First-principles data

Formula & Space group & System & Theory & Remark & Result & experimental value \\
\hline
CaCuNiP2 & I-4m2, no. 119 & - & HSE12s+SOC & - & calculated band gap Eg 0.0 eV & - \\
GaAl2As2Sb & Imm2, no. 44 & - & PET-OMAD-S (machine-learned potential) & - & formation energy -0.3 eV per atom & - \\
Al5N2PAs2 & R3m, no. 160 & - & MS2 & - & calculated band gap Eg 0.0 eV & - \\
MnRh2Al & Fm-3m & - & r2SCAN+SOC & - & net spin moment 1.1 μ_B/atom & - \\
Mo4Ru3Al & P4/mmm, no. 123 & - & HISS & - & calculated band gap Eg 0.0 eV & - \\
Hf3ZrC4 & I4/mmm, no. 139 & - & WC & - & electronic DOS in a window of about ±0.2 eV centered on the Fermi energy 0.142 states/eV per atom & - \\
TiO2 & Pnma, no. 62 & - & r2SCAN+D3(BJ)-ATM & - & V/N 10 Å^3/atom & volume = 11.43 Å³/atom (diffraction) \\
NiTe & R3m & on the lattice of PdTe & DFT-r2SCAN & without LO-TO splitting & maximum zone-center phonon frequency (no LO-TO splitting) 174 cm-1 & - \\
Cd2MnS3 & P63mc & on the lattice of Cd2ZnS3 & r2SCANh & - & largest on-site spin moment 4.486 Bohr magnetons & - \\
Mg3NAs & Pm-3m, no. 221 & on the lattice of Mg3NSb & DD-r2SCANH & - & calculated band gap Eg 1.9 eV & - \\
In2Al5P3As4 & R3m, no. 160 & - & DFT-HSE06 & - & formation energy -0.5 eV per atom & - \\
B2 ScPt & Pm-3m, no. 221 & - & DFT-r2SCAN & - & elastic constant C44 55.63 GPa; νH 0.367; longitudinal acoustic velocity (polycrystalline average) 4.328 km s⁻¹; polycrystalline transverse sound velocity 1.981 km s⁻¹; θD^el 254.8 K & Debye temperature = 227 K (CsCl type, calorimetric, extrapolated to 0 K) \\
Li2TlAsS4 & I-42m, no. 121 & - & PET-MAD-S 1.6 (machine-learned potential) & without LO-TO splitting & maximum zone-center phonon frequency (no LO-TO splitting) 399 cm-1 & - \\
BaCaGeBi & Pmmm, no. 47 & on the lattice of BaCaSnBi & DFT-PBEsol & - & min. optical phonon freq. at Γ (imag. as negative) 29.77 cm-1 & - \\
BSiGeP & Cc, no. 9 & - & DFT (LDA) & - & V/N 15 Å^3/atom & - \\
FeIr2 & P-3m1 & - & PBEsol+DMFT & - & maximum long-time d-shell magnetic moment in the paramagnetic phase 1.760 Bohr magnetons; largest instantaneous d-shell moment m_inst 2.397 Bohr magnetons; quasiparticle mass enhancement 1/Z 2.796 & - \\
SiAs & I4mm & - & DFT-PBEsol & - & V/N 18 Å^3/atom & - \\
Ba2Sn3O8 & C2/m & -1.5% biaxial strain in the (001) plane & HISS & - & calculated Eg (direct) 5.547 eV; strain energy Es 3.397 meV per atom; average in-plane stress (tensile positive) -2.319 GPa & - \\
V3Al & P4/mmm, no. 123 & - & DFT-r2SCAN & - & formation energy -0.2 eV per atom & - \\
pyrite-type SiO2 & - & at 1.5 GPa & DFT-HSE06 & - & calculated Eg (direct) 6.716 eV & SiO2 (P42/mnm) at ambient pressure: optical gap = 8.75 eV (single crystal, 290 K, optical absorption threshold) \\
IrIn6 & P4/mmm, no. 123 & -2% biaxial strain in the (001) plane & DFT-PBEsol & - & calculated band gap Eg 0.0 eV & - \\
Cs2SrMnI2Br4 & I4/mmm & - & DFT-r2SCAN & - & net spin moment 0.5 μ_B/atom & - \\
rutile NbO2 & P42/mnm & - & LDA+U & - & electronic DOS in a window of about ±0.2 eV centered on the Fermi energy 0.506 states/eV per atom & - \\
Cd2BN2Cl & C2/c, no. 15 & - & DFT-HSE06 & - & formation energy -0.5 eV per atom & - \\